First-principles data

Formula; Symmetry; Case; Functional; Remark; Cell volume per atom [Å³ per atom]; experiment
NiW2; Fm-3m; -; PBEsol; -; 15.5; -
Sr2HfMnO6; P4/mmm, #123; P4/mmm symmetry prior to optimization; PET-OMat-S (machine-learned potential); not the ground state; 13.1; -
Mn2FePt3; Pmmm, #47; -; PBEsol; not the ground state; 14.0; -
InGa2SbBi2; P3m1, #156; -; PET-OMAD-S (machine-learned potential); -; 32.6; -
NiRu; P4/mmm; -; revPBE; -; 12.6; -
AgInTe2; R3m, #160; -; PBE; -; 35.2; AgInTe2 (I-42d): volume = 33.02 Å³/atom (diffraction)
PtPdGeSi; Pm; -; PBEsol; -; 15.4; -
Ta5NbC6; P-6; at 6 GPa; PBE; -; 12.0; -
GdZn2; P6/mmm, #191; at 3 GPa; PBEsol; -; 18.8; -
tetragonal MoSi2; -; -; PBE; -; 13.6; volume = 13.42 Å³/atom (diffraction)
W3Mo2; Fmmm, #69; biaxially strained by -2% in the (001) plane; PET-OMat-S (machine-learned potential); -; 15.7; -
In5Sc3N8; P-4, #81; -; PBEsol; -; 15.0; -